Computed values

We ran r2SCAN on BaCdZnO₃ in Imm2, orthorhombic and found that its magnetic moment is 0.00 Bohr magnetons per atom.
We ran r2SCAN on Ba₂Pd₂In in Fdd2, orthorhombic and found that its magnetic moment is 0.00 Bohr magnetons per atom.
We ran r2SCAN on MgSi₂B₂O₈ in Pnma, orthorhombic and found that its magnetic moment is 0.00 Bohr magnetons per atom.
When Mn₃Ni₄Sb₃ in I4̄m2, tetragonal is calculated with r2SCAN, the magnetic moment is 1.25 Bohr magnetons per atom.
We ran PBE on Ba₂Pt₂Al in Immm, orthorhombic and found that its magnetic moment is 0.00 Bohr magnetons per atom.
When PaTe3 in P21/m is calculated with rev-vdW-DF2, the magnetic moment is 0.00 Bohr magnetons per atom.
We ran r²SCAN+rVV10 on RbKZrO₃ in C2/c, monoclinic and found that its magnetic moment is 0.00 Bohr magnetons per atom.
When MgAu2 in I4/mmm is calculated with r2SCAN, the magnetic moment is 0.00 Bohr magnetons per atom.
When YMg₂Si₂ in P4/mmm, tetragonal is calculated with LDA, the magnetic moment is 0.00 Bohr magnetons per atom.
We ran r2SCAN on Ho₂CuAuPb₂ in P3m1, trigonal (remark: 4f moments left out) and found that its magnetic moment is 0.00 Bohr magnetons per atom.
We ran r²SCAN+rVV10 on InAlO₃ in P6₃/mmc, hexagonal and found that its magnetic moment is 0.00 Bohr magnetons per atom.
We ran r²SCAN+rVV10 on LaNbO₂F₄ in P6₃/m, hexagonal and found that its magnetic moment is 0.00 Bohr magnetons per atom.
When Ba5Te2O11 in Immm is calculated with r²SCAN+rVV10, the magnetic moment is 0.00 Bohr magnetons per atom.
We ran r2SCAN on thallium tetrafluoroaluminate (TlAlF₄) in I4/mcm, tetragonal and found that its magnetic moment is 0.00 Bohr magnetons per atom.
We ran r2SCAN on AuRhF₆ in R3̄, rhombohedral and found that its magnetic moment is 0.25 Bohr magnetons per atom.
We ran r2SCAN on Mn₃SnC in Pm3̄m, cubic and found that its magnetic moment is 0.00 Bohr magnetons per atom. In experiments on it, the saturation moment per atom is 0.234 μB (cubic antiperovskite, powder, 5 K, SQUID magnetization).
We ran r2SCAN on Mg₃SbAs in P3m1, trigonal and found that its magnetic moment is 0.00 Bohr magnetons per atom.
We ran vdW-DF3-opt2 on AgBiSCl₂ in Cmcm, orthorhombic and found that its magnetic moment is 0.00 Bohr magnetons per atom.
We ran r2SCAN on ScZrF₇ in P1, triclinic and found that its magnetic moment is 0.00 Bohr magnetons per atom.
When AgTe3 in Im-3m is calculated with r²SCAN+rVV10, the magnetic moment is 0.00 Bohr magnetons per atom.
We ran r2SCAN on ThIrSn in P6̄2m, hexagonal and found that its magnetic moment is 0.00 Bohr magnetons per atom.
We ran r²SCAN+rVV10 on CsCdScTe₃ in Cmcm, orthorhombic and found that its magnetic moment is 0.00 Bohr magnetons per atom.
We ran r2SCAN on Sr₂OI₂ in Ibam, orthorhombic and found that its magnetic moment is 0.00 Bohr magnetons per atom.
We ran r2SCAN on Lu2Co2I in P-6m2 (remark: the magnetic order is undecided) and found that its magnetic moment is 0.58 Bohr magnetons per atom.